Simulation summary

| Formula | Symmetry | Case | Theory | Remark | Result | lab value |
|---|---|---|---|---|---|---|
| LaRu2Ga3 | #191 | - | PET-MAD-S 1.6 (machine-learned potential) | - | elastic constant C44 68.52 GPa; Poisson's ratio (Hill average) 0.309; longitudinal speed of sound in a polycrystal 4.627 km/s; transverse speed of sound in a polycrystal 2.432 km/s; elastic Debye temperature 309.8 K | - |
| Ta4Ge3Sn | #160 | - | DFT-HSE06 | - | formation energy 0.21 eV per atom | - |
| SnO2 | #9 | - | DFT-PBEsol | - | volume 22.2 Å³ per atom | SnO2 (P42/mnm): volume 11.92 Å³/atom (diffraction) |
| CsC2N2Br | #166 | - | DFT-HSE06 | doubtful | hole mass (harmonic mean over directions) 4.857 m_e | - |
| KInO2 | P63/mmc | - | r2SCAN+D3(BJ)-ATM | - | volume 14.3 Å³ per atom | - |
| CaCu5-type SrPt5 | - | -1.2% (10-10) biaxial strain | DFT-HSE06 | - | density of states within about 0.2 eV of the Fermi level 0.465 states/eV per atom; energy relative to the unstrained cell 5.494 meV/atom; mean in-plane stress, positive in tension -3.971 GPa | - |
| Ti4Co3Cu | #47 | - | EAM (force field) | - | volume 14.3 Å³ per atom | - |
| Be3MgSeTe3 | #160 | [0001] axis strained uniaxially by -2.4% | DFT-PBEsol | - | lowest optical phonon at the zone centre (negative if imaginary) 32.57 cm⁻¹ | - |
| BaSrBi10 | #12 | - | DFT-PBEsol | - | bulk modulus 39 GPa | - |
| FeCu2Ga4 | I4/mmm | -2% biaxial strain in the (100) plane | MACE-MPA-0 (machine-learned potential) | - | lowest optical phonon at the zone centre (negative if imaginary) 18.97 cm⁻¹ | - |
| LaRu2SiAs | #107 | +1% (001) biaxial strain | MS-B86bl | - | density of states within about 0.2 eV of the Fermi level 0.411 states/eV per atom; energy relative to the unstrained cell 3.301 meV/atom; mean in-plane stress, positive in tension 3.244 GPa | - |
| In2SnF4 | #139 | - | DFT (LDA) | - | bulk modulus 41 GPa | - |
| rutile CrO2 | #136 | - | PBEsol+U | not the ground state | magnetic moment 0.00 μB per atom | saturation moment per atom 0.69 μB (0 K) |
| GeSb2Te4 | #160 | +2% (0001) biaxial strain | DFT (LDA) | - | energy relative to the unstrained cell 5.908 meV/atom; mean in-plane stress, positive in tension 1.531 GPa | - |
| VMo | Cmmm | - | r2SCAN+SOC | - | density of states within about 0.4 eV of the Fermi level 0.900 states/eV per atom | - |
| VCu3 | #139 | using the VNi3 cell parameters | optPBE-vdW | - | density of states within about 0.2 eV of the Fermi level 1.066 states/eV per atom; mean Fermi velocity 1.918 10⁵ m/s; spin polarisation near the Fermi level 37.26 %; largest spin moment on one atom 1.274 μB | - |
| WMoIrCo | #47 | +1.2% (001) biaxial strain | DFT-PBEsol | without LO-TO splitting | highest zone-center phonon 219 cm⁻¹ | - |
| LiAuH2 | #166 | [0001] axis strained uniaxially by +3% | optB88-vdW | - | energy relative to the unstrained cell 2.780 meV/atom; uniaxial stress, positive in tension 2.709 GPa | - |
| Mg3S2Se | Immm | - | DFT-PBEsol | - | density 3.265 g/cm³; mean distance to the nearest neighbour 2.594 Å; lattice constant a 3.723 Å; lattice constant b 5.277 Å; lattice constant c 11.18 Å; mean distance from the Mg site to its 6 nearest neighbours 2.637 Å | - |
| Zn3S2Te | I-4m2 | +3.6% biaxial strain in the (001) plane, other dimensions held | DFT-HSE06 | - | theoretical smallest direct gap 1.974 eV; energy relative to the unstrained cell 22.92 meV/atom; mean in-plane stress, positive in tension 4.368 GPa | - |
| Sc3HfAl2Rh6 | #71 | - | BLYP | doubtful: it includes the strain energy of another functional's geometry | formation energy -1.05 eV per atom | - |
| NbRhSn | #216 | [111] axis strained uniaxially by -0.75% | PET-MAD-S 1.6 (machine-learned potential) | - | energy relative to the unstrained cell 0.495 meV/atom; uniaxial stress, positive in tension -1.115 GPa | - |
| Ti2TaMo3 | P2/m | - | DFT-PBEsol | - | longitudinal speed of sound in a polycrystal 5.313 km/s; transverse speed of sound in a polycrystal 2.371 km/s; elastic Debye temperature 317.8 K | - |
| V5Ni | #10 | +1% (001) biaxial strain | HISS | - | volume 12.6 Å³ per atom | - |